DFT results

1. ordered Ga0.25Al0.75Sb (I-42m): HSE06@PBE calculated minimum direct energy gap 1.597 eV
2. SnCd3SeTe3 (R3m): PBEsol E_form -0.3 eV/atom
3. ZrAu2In (Pmmm): vdW-DF3-opt1 average volume per atom 20 Å³/atom [observed: ZrAu2In (Fm-3m): volume 19.05 Å³/atom (diffraction)]
4. AlInWO6 (P312), biaxially strained by -1% in the (10-10) plane: BEEF-vdW average volume per atom 11 Å³/atom
5. In3GaSe2S2 (R3m): TASK calculated minimum direct energy gap 1.826 eV
6. Ag2B2Se3S (P1): GW (G0W0@PBEsol) calculated E_gap 2.1 eV
7. PbHg2ZnTe3S (Pmm2): r²SCAN hole effective mass (harmonic mean over directions) 1.111 mₑ, highest Γ-point phonon frequency of the simulation cell 207.9 cm-1, E_mix (ref. PbHg2ZnTe4 and PbHg2ZnS4, both Pmm2) 13.86 meV per atom
8. EuOH (R-3m): r2SCANh magnetic moment 2.0 μB per atom
9. NaNCO (R-3), in the AgNCO lattice: r²SCAN (remark: without LO-TO splitting) highest-frequency Γ mode without LO–TO splitting 2195 cm-1
10. SnGeSi2O8 (Cmmm): r²SCAN (remark: without LO-TO splitting) highest-frequency Γ mode without LO–TO splitting 892 cm-1
11. AgCu2AsTe4 (I-42m): r²SCAN (remark: without LO-TO splitting) highest-frequency Γ mode without LO–TO splitting 195 cm-1
12. MgSO4 (I-4), uniaxially strained by +0.5% along [001]: OFR2 calculated E_gap 5.7 eV
13. LuMoN3 (Cmcm): PBEsol (remark: without LO-TO splitting) highest-frequency Γ mode without LO–TO splitting 915 cm-1
14. TaNiCu2 (P4mm): HSE06 calculated E_gap 0.0 eV
15. MgGa2SeSTe2 (P1): LDA electron effective mass 0.18 mₑ
16. Eu2CdBi2 (Cmc2_1): HSE12s (remark: doubtful: it relaxed to a cell whose proportions differ from the given one's by over 8%) average volume per atom 35 Å³/atom
17. TaNiTi2 (P4/mmm): r²SCAN basal-plane resistivity scaling figure of merit (ρ_0λ) 13.41 10⁻¹⁶ Ω m², ρλ along the c-axis 16.37 10⁻¹⁶ Ω m²
18. Cu2SnO2 (C2/c): r2SCAN+rVV10 electron effective mass 0.31 mₑ
19. Y2ZrN2 (R-3m): r2SCAN+D3(BJ) (remark: without LO-TO splitting) highest-frequency Γ mode without LO–TO splitting 471 cm-1
20. Cs2TeBr4I2 (C2/m): r²SCAN E_form -1.3 eV/atom
21. MoAs2 (P-6m2): PET-OMAD-S (machine-learned potential) average volume per atom 19 Å³/atom [observed: MoAs2 (C2): volume 16.77 Å³/atom (diffraction)]
22. Mg4CuGa (I422): HSE06 average volume per atom 19 Å³/atom
23. Mg3Cu3S4Te2 (P3m1): MS0 DOS near E_F (about ±0.4 eV) 0.581 states/eV per atom
24. Ga5AlP4Sb2 (Pmm2), +1.5% equibiaxial strain in (001), other strain components zero: B1WC calculated minimum direct energy gap 1.070 eV